Computed values

1. PrFe2Ge2 in I4/mmm: MACE-MPA-0 (machine-learned potential) (remark: doubtful: it relaxed to a cell whose proportions differ from the given one's by over 8%) volume 17.1 Å³ per atom [expt.: volume 17.34 Å³/atom (diffraction)]
2. HfNb2O8Zr in I-4: LDA volume 10.4 Å³ per atom
3. FePt6Si in P4/mmm: PBEsol volume 14.3 Å³ per atom
4. As7Ga3In4 in R3m, -3% biaxial strain in the (0001) plane: r²SCAN volume 24.9 Å³ per atom
5. FH6NaO6Te in R3, -2.4% uniaxial strain along [0001]: PBE volume 9.7 Å³ per atom
6. 3R-CuInO2, +2.25% biaxial strain in the (11-20) plane: PBEsol volume 13.9 Å³ per atom [expt.: unstrained CuInO2 (R-3m): volume 13.60 Å³/atom (diffraction)]
7. GeN4Si2 in Pm, at 10 GPa: GFN1-xTB (tight binding) volume 11.1 Å³ per atom
8. cubic LaAlO3 in Pm-3m, -1.5% biaxial strain in the (110) plane: PET-OMat-S (machine-learned potential) volume 10.8 Å³ per atom [expt.: unstrained LaAlO3 (Pm-3m): volume 11.08 Å³/atom (diffraction)]
9. Cu: PET-OMat-S (machine-learned potential) volume 11.8 Å³ per atom [expt.: volume 11.81 Å³/atom (diffraction)]
10. HfO2 in P42/nmc, +1% biaxial strain in the (001) plane: rVV10 volume 11.6 Å³ per atom [expt.: unstrained HfO2 (P21/c): volume 11.53 Å³/atom (diffraction)]
11. NbW6 in Fmmm: GFN1-xTB (tight binding) volume 16.9 Å³ per atom
12. spinel CuCo2Se4 in Fd-3m: PBE volume 18.0 Å³ per atom
13. γ-N4Sn3, at 3 GPa: PBEsol volume 12.9 Å³ per atom
14. Ge3Pd3TaTi2 in Amm2: PBE volume 15.9 Å³ per atom
15. MoS8V2W in Pmm2, +1.6% biaxial strain in the (010) plane: PBE+D3(BJ) volume 17.3 Å³ per atom
16. GaB3N3Sb in Pmm2, at 2 GPa: rev-vdW-DF2 volume 12.3 Å³ per atom